Computed values

Task: estimate the HSE06@PBE result for Ga2AlPAs2 in Imm2.
Answer: theoretical energy band gap 1.94 eV

Task: estimate the HSE06 result for a (101)-oriented surface of iron silicide FeSi₂ in P4/mmm (4.8 Å film).
Answer: theoretical energy band gap 0.00 eV
Measurements on bulk FeSi2 (β, Cmce) find a band gap of 0.85 eV (direct, approximate).

Q: What does r²SCAN give for CdHg₃S₂Te₂ in R3m?
A: The theoretical energy band gap is 0.00 eV.

Q: What does HISS give for the (101) surface of Sc3PdGa2 in P4/mmm (12.6 Å film)?
A: The theoretical energy band gap is 0.00 eV.

Task: estimate the HSE06 result for a (10-10) film of MnNi5 (about 7 Å thick ({11-20} on the underlying hexagonal axes)).
Answer: theoretical energy band gap 0.00 eV

Q: What does HSE12s give for the (100) surface of Hf5In2 in C2/m (12.6 Å film)?
A: The theoretical energy band gap is 0.00 eV.

Task: estimate the rVV10 result for the Nb-Ir-Al compound NbIr₄Al₅ in P4/mmm.
Answer: theoretical energy band gap 0.00 eV

Q: What does HSE06 give for a (001)-oriented surface of V-Co compound V₁₁Co in Immm (12.3 Å film)?
A: The theoretical energy band gap is 0.00 eV.

Q: What does HSE06 give for LaGaAl2O6 in P-1?
A: The theoretical energy band gap is 5.21 eV.

Q: What does r²SCAN give for Ca₂Sc₂Sb₂P (100) in I4/mmm (12.1 Å film)?
A: The theoretical energy band gap is 0.00 eV.

Task: estimate the HSE06 result for CdHg₄Se₃Te₂ (100) in Imm2 (6.7 Å film).
Answer: theoretical energy band gap 1.24 eV

Task: estimate the HSEsol result for orthorhombic NiSi (001) in Pnma (8.3 Å film).
Answer: theoretical energy band gap 0.00 eV
Experiment gives bulk NiSi (Pnma) a band gap of 0 eV (a metal, no gap).

Q: What does vdW-DF3-opt1 give for the (100) surface of TaAu5 in C2/m (17.9 Å film)?
A: The theoretical energy band gap is 0.00 eV.

Q: What does r2SCAN+rVV10+SOC give for CuGePS (112̄0) in R3m (5.6 Å film)?
A: The theoretical energy band gap is 0.00 eV.

Task: estimate the HSE06 result for the (100) surface of TlAsSe3 in P21 (19.1 Å film).
Answer: theoretical energy band gap 1.42 eV

Task: estimate the HSE06 result for the Zr-Au-Al compound ZrAu₂Al in Fm3̄m.
Answer: theoretical energy band gap 0.00 eV